When HfSnSiGeO$_{8}$ in Imm2 is calculated with DFT (PBEsol), the volume is 10.4 Å³/atom. When monoclinic tungsten(VI) oxide in P2$_{1}$/c (+0.8% uniaxial deformation along [001]) is calculated with SevenNet-0 (machine-learned potential), the volume is 14.4 Å³/atom. In experiments on unstrained WO3 (P21/c), the volume is 13.24 Å³/atom (diffraction). We ran rigid-ion Morse (force field) on ordered Mg$_{0.75}$Zn$_{0.25}$O in Cmmm and found that its volume is 9.4 Å³/atom. When cubic zinc telluride (ε$_{biax}$ = +1% in the (110) plane) is calculated with PET-OMat-S (machine-learned potential), the volume is 29.9 Å³/atom. Measurements on unstrained ZnTe (F-43m) find a volume of 28.22 Å³/atom (diffraction). When GaAl$_{5}$P$_{3}$As$_{3}$ in Cm is calculated with GFN1-xTB (tight binding), the volume is 21.7 Å³/atom. When CoCuGa2 in Pmn21 is calculated with PET-OMat-S (machine-learned potential), the volume is 13.1 Å³/atom. When R8 silicon (ε$_{biax}$ = -0.5% in the (0001) plane) is calculated with DFT (PBEsol), the volume is 17.6 Å³/atom. Experiment gives unstrained Si (Fd-3m) a volume of 20.02 Å³/atom (diffraction). We ran r2SCAN meta-GGA on Ti$_{3}$HfCN$_{3}$ in R3m (ε$_{biax}$ = +4.5% in the (0001) plane) and found that its volume is 10.9 Å³/atom. When BaFe2HfO6 in R3 is calculated with SevenNet-l3i5 (machine-learned potential), the volume is 12.9 Å³/atom. When CdI2-type tin(IV) selenide (ε$_{biax}$ = -1% in the (0001) plane) is calculated with PET-OMat-S+D3(BJ) (machine-learned potential), the volume is 25.4 Å³/atom. When unstrained SnSe2 (P-3m1) is measured, the volume is 25.74 Å³/atom (diffraction). When α-AlF3 in R-3c is calculated with r2SCAN meta-GGA, the volume is 10.7 Å³/atom. In experiments on AlF3 (R-3c), the volume is 10.92 Å³/atom (diffraction). We ran DFT-LDA on ordered In$_{0.75}$Ga$_{0.25}$Te in P3m1 (ε$_{biax}$ = +1% in the (0001) plane) and found that its volume is 33.6 Å³/atom.